Calculated properties

[PET-OMAD-S (machine-learned potential)] Mo1 Nb1 P4 Ta2 [#156], biaxially strained by +4.5% in the (0001) plane: volume = 16 Å³ per atom
[r2SCAN] Al7 Cu1 [#12], biaxially strained by -3.6% in the (001) plane: lattice constant a = 9.304 Å, lattice constant b = 5.386 Å, lattice constant c = 4.943 Å, density = 3.574 g/cm³, mean distance to the nearest neighbour = 2.682 Å, shortest distance from Al to its first shell of neighbours = 2.676 Å
[vdW-DF-cx] W3MoS8 [P-6m2], -1.5% biaxial strain in the (0001) plane: volume = 17 Å³ per atom
[PBEsol+SOC] Li [#229]: density of states within about 0.2 eV of the Fermi level = 0.480 states/eV per atom, mean Fermi velocity = 8.350 10⁵ m/s
[PET-OMat-S (machine-learned potential)] As2 Hg1 O6 [#162], biaxially strained by +2.25% in the (0001) plane: lowest optical phonon at the zone centre (negative if imaginary) = 92.16 cm⁻¹
[PET-OMat-S (machine-learned potential)] Hf2 O8 Si1 Zr1 [#65]: volume = 12 Å³ per atom
[CHGNet 0.3.0 (machine-learned potential)] Cd1 Mg1 S1 Te1 [#160], biaxially strained by -1% in the (112̄0) plane: energy relative to the unstrained cell = 0.759 meV/atom, mean in-plane stress, positive in tension = -0.368 GPa
[GLLB-SC] Ga1 In1 S2, two-dimensional (2D) nanosheet, uniaxial strain of +1% parallel to the shortest primitive vector: hole mass (harmonic mean over directions) = 3.656 m_e
[CHGNet 0.3.0 (machine-learned potential)] Mn1 Na1 Sb1 [#129], +2% axial strain along [110] at fixed cross-section: energy relative to the unstrained cell = 1.305 meV/atom, uniaxial stress, positive in tension = 0.871 GPa
[SevenNet-0 (machine-learned potential)] As3 Ga1 In2 [#119]: energy of formation = -0.3 eV per atom
[PBE] Ni3 Pd1 [#225] (remark: doubtful: it includes the strain energy of another functional's geometry): energy of formation = 0.1 eV per atom
[PBEsol] Si4 Ta3 Zr1 [#6]: energy of formation = -0.6 eV per atom
[AM05] Ag2 Sr1 Te4 Zr1 [#35]: energy of formation = -0.7 eV per atom
[PET-OMat-S (machine-learned potential)] Cr3Si-type Nb₃Sb: volume = 19 Å³ per atom [observed: volume 18.24 Å³/atom (diffraction)]
[r2SCAN] Al1 Ba1 F1 S2 [#123]: calculated smallest direct gap = 1.127 eV
[optB86b-vdW] WMo3S8 [Pmm2], +2% biaxial strain in the (010) plane: hole mass (harmonic mean over directions) = 0.687 m_e
[PBE] Ag1 C1 Cd2 Cl1 [#74], chemically ordered, Ima2: mean electron mass = 0.24 electron masses
[PBE] B1 In1 Li3 [#221]: energy of formation = 0.3 eV per atom
[PBEsol] Nb1 O6 Sc2 Sr1 [#155]: lattice constant a = 5.630 Å, lattice constant c = 13.68 Å, density = 4.863 g/cm³, mean distance to the nearest neighbour = 2.001 Å, shortest distance from Sc to its first shell of neighbours = 1.987 Å, longest distance from Sc to its first shell of neighbours = 2.224 Å
[r²SCAN+rVV10] Li1 O3 Ta1 [#63]: calculated smallest direct gap = 4.278 eV [observed: Li1 O3 Ta1 (R3c): smallest direct gap 4.9 eV (298 K)]
[PBE] Al8 Ga1 In1 Sb10 [#8]: mean distance from the Sb site to its 4 nearest neighbours = 2.715 Å
[r2SCAN] Au1 Ca1 La1 Si3 [#38], biaxially strained by -2.25% in the (001) plane (remark: doubtful): energy relative to the unstrained cell = 10.95 meV/atom
[HSE06@PBE] O4 Pb1 Sr2 [#139], at 4 GPa: calculated band gap = 2.7 eV [observed: O4 Pb1 Sr2 (Pbam): optical gap 1.75 eV (roughly, at room temperature, by diffuse reflectance, on a powder)]
[PBE] Al1 As2 Tl1 Zr1 [#115]: energy of formation = -0.2 eV per atom